Computed values

Task: estimate the r2SCAN meta-GGA result for CdGa2PbAs4 [I-42m].
Answer: ΔE_f -0.24 eV/atom

Q: What does r²SCAN+D4 give for sodium bismuth sulfide [R-3m]?
A: The lowest optical phonon frequency at Γ (imaginary shown as negative) is -81.73 cm^-1, the direction-averaged optical dielectric constant is 6.569, the directionally averaged long-wavelength refractive index is 2.563 and the double refraction (n_e − n_o) is -0.836.

Task: estimate the MACE-MPA-0 (machine-learned potential) result for CoSiV [P-62m].
Answer: shear modulus (VRH average) 86.60 GPa, Young's modulus E in the Hill approximation 226.8 GPa, c11 296.7 GPa, c12 118.2 GPa, c13 177.9 GPa and c33 242.3 GPa

Task: estimate the DFT (PBEsol) result for AsCdCu [P6_3mc].
Answer: electronic DOS in a window of about ±0.2 eV centered on the Fermi energy 0.160 states/eV per atom

Q: What does rVV10 give for α-As2Te3 [C2/m]?
A: The lowest optical phonon frequency at Γ (imaginary shown as negative) is 38.26 cm^-1.

Q: What does DFT-LDA give for MgSiPAs [I212121]?
A: The m_h* (harmonic average over directions) is 0.279 m_0.

Task: estimate the DFT-LDA result for Ga2InN4Sc [P3m1] (P = 4.5 GPa).
Answer: computed lowest direct bandgap 1.204 eV

Task: estimate the PET-OMat-S (machine-learned potential) result for PdRhTi4 [P4/mmm].
Answer: shear modulus (VRH average) 59.63 GPa, Young's modulus E in the Hill approximation 157.1 GPa, c11 210.5 GPa, c12 121.2 GPa, c13 113.4 GPa and c33 179.8 GPa

Q: What does HSE06 hybrid DFT give for barium peroxide [Cmcm] (remark: doubtful: it relaxed to a cell whose proportions differ from the given one's by over 8%; without LO-TO splitting)?
A: The maximum zone-center phonon frequency (no LO-TO splitting) is 937 cm^-1.
When BaO2 (I4/mmm) is measured, the highest zone-centre phonon is 843 cm⁻¹ (powder, Raman).

Task: estimate the DFT (PBEsol) result for β-BaHfO8P2.
Answer: atomic volume 14.9 Å^3/atom

Q: What does r2SCAN meta-GGA give for macedonite (PTO)?
A: The computed band gap is 2.12 eV.

Task: estimate the DFT-LDA result for NbSe6Ta2W [R3].
Answer: electronic DOS in a window of about ±0.2 eV centered on the Fermi energy 0.650 states/eV per atom

Q: What does BEEF-vdW give for B20 RuGe [P213] (-1% uniaxial strain along [111])?
A: The strain energy per atom is 1.321 meV atom⁻¹ and the tension-positive uniaxial stress is -2.759 GPa.

Task: estimate the r2SCAN meta-GGA result for Mg3Mn3Se4Te2 [P3m1] (on the lattice of Mg3Zn3Se4Te2).
Answer: magnetic moment 1.25 μB/atom

Task: estimate the PET-OMat-S (machine-learned potential) result for η-Hf3N2 [R-3m].
Answer: atomic volume 14.0 Å^3/atom

Q: What does r2SCAN meta-GGA give for BGa4P4Sb [R3m] (P = 6 GPa)?
A: The lowest optical phonon frequency at Γ (imaginary shown as negative) is 38.03 cm^-1.